Sr2CrNbO6 (Fm-3m): calculated and measured properties

### Band gap
| source | value | notes |
|---|---|---|
| HSE06 | 3.27 eV | calculated |
| r2SCAN+U | 2.11 eV | calculated |
| PBE | 0.69 eV | calculated |
| lab | 2.36 eV | diffuse reflectance |